Relaxed structures from a DFT study of GaSb (F-43m) with Sn on 1.56% of the Ga sites (2.7×10²⁰ cm⁻³); periodic array of neutral dopants, at the undoped r2SCAN+rVV10 lattice

They can include metastable forms, forms that only their symmetry keeps from distorting, and reference structures, such as a clean host or a free molecule. Many lattices were held, and may come from another functional.

A doped cell (63 Ga, 64 Sb and 1 Sn atoms), relaxed in r2SCAN on the undoped crystal's lattice:
128
Lattice="0 12.2093 12.2093 12.2093 0 12.2093 12.2093 12.2093 0" pbc="T T T"
Sn 0 0 0
Sb 4.589 4.589 1.532
Sb 7.62 7.62 1.532
Sb 1.618 1.618 1.618
Sb 10.592 10.592 1.618
Sb 4.589 1.532 4.589
Sb 1.532 4.589 4.589
Sb 7.63 4.579 4.579
Sb 4.579 7.63 4.579
Sb 10.677 7.62 4.589
Sb 7.62 10.677 4.589
Sb 13.735 10.683 4.593
Sb 10.683 13.735 4.593
Ga 6.105 6.105 6.105
Ga 9.158 9.158 6.109
Ga 12.209 12.209 6.118
Ga 15.261 15.261 6.109
Sb 7.62 1.532 7.62
Sb 4.579 4.579 7.63
Sb 10.677 4.589 7.62
Sb 1.532 7.62 7.62
Sb 7.63 7.63 7.63
Sb 13.734 7.632 7.632
Sb 4.589 10.677 7.62
Sb 10.682 10.682 7.634
Sb 16.787 10.684 7.632
Sb 7.632 13.734 7.632
Sb 13.737 13.737 7.634
Sb 10.684 16.787 7.632
Ga 9.158 6.109 9.158
Ga 6.109 9.158 9.158
Ga 12.211 9.158 9.158
Ga 9.158 12.211 9.158
Ga 15.261 12.208 9.158
Ga 12.208 15.261 9.158
Ga 18.309 15.261 9.158
Ga 15.261 18.309 9.158
Sb 10.592 1.618 10.592
Sb 1.618 10.592 10.592
Sb 7.62 4.589 10.677
Sb 13.735 4.593 10.683
Sb 4.589 7.62 10.677
Sb 10.682 7.634 10.682
Sb 16.787 7.632 10.684
Sb 7.634 10.682 10.682
Sb 13.735 10.683 10.683
Sb 19.826 10.683 10.683
Sb 4.593 13.735 10.683
Sb 10.683 13.735 10.683
Sb 16.784 13.737 10.682
Sb 7.632 16.787 10.684
Sb 13.737 16.784 10.682
Sb 10.683 19.826 10.683
Ga 12.209 6.118 12.209
Ga 9.158 9.158 12.211
Ga 15.261 9.158 12.208
Ga 6.118 12.209 12.209
Ga 12.209 12.209 12.209
Ga 18.301 12.209 12.209
Ga 9.158 15.261 12.208
Ga 15.261 15.261 12.211
Ga 21.332 15.296 12.235
Ga 12.209 18.301 12.209
Ga 18.314 18.314 12.215
Ga 15.296 21.332 12.235
Sb 10.683 4.593 13.735
Sb 7.632 7.632 13.734
Sb 13.737 7.634 13.737
Sb 4.593 10.683 13.735
Sb 10.683 10.683 13.735
Sb 16.784 10.682 13.737
Sb 7.634 13.737 13.737
Sb 13.735 13.735 13.735
Sb 19.826 13.735 13.735
Sb 10.682 16.784 13.737
Sb 16.787 16.787 13.734
Sb 13.735 19.826 13.735
Ga 15.261 6.109 15.261
Ga 12.208 9.158 15.261
Ga 18.309 9.158 15.261
Ga 9.158 12.208 15.261
Ga 15.261 12.211 15.261
Ga 21.332 12.235 15.296
Ga 6.109 15.261 15.261
Ga 12.211 15.261 15.261
Ga 18.308 15.267 15.267
Ga 24.393 15.296 15.296
Ga 9.158 18.309 15.261
Ga 15.267 18.308 15.267
Ga 21.361 18.319 15.267
Ga 12.235 21.332 15.296
Ga 18.319 21.361 15.267
Ga 15.296 24.393 15.296
Sb 10.684 7.632 16.787
Sb 7.632 10.684 16.787
Sb 13.737 10.682 16.784
Sb 10.682 13.737 16.784
Sb 16.787 13.734 16.787
Sb 13.734 16.787 16.787
Sb 19.84 16.788 16.788
Sb 16.788 19.84 16.788
Ga 15.261 9.158 18.309
Ga 12.209 12.209 18.301
Ga 18.314 12.215 18.314
Ga 9.158 15.261 18.309
Ga 15.267 15.267 18.308
Ga 21.361 15.267 18.319
Ga 12.215 18.314 18.314
Ga 18.314 18.314 18.314
Ga 24.413 18.314 18.314
Ga 15.267 21.361 18.319
Ga 21.361 21.361 18.308
Ga 18.314 24.413 18.314
Sb 10.683 10.683 19.826
Sb 13.735 13.735 19.826
Sb 16.788 16.788 19.84
Sb 19.84 19.84 19.84
Ga 15.296 12.235 21.332
Ga 12.235 15.296 21.332
Ga 24.393 21.332 21.332
Ga 21.332 24.393 21.332
Ga 18.319 15.267 21.361
Ga 15.267 18.319 21.361
Ga 21.361 18.308 21.361
Ga 18.308 21.361 21.361
Ga 15.296 15.296 24.393
Ga 18.314 18.314 24.413
Ga 21.332 21.332 24.393
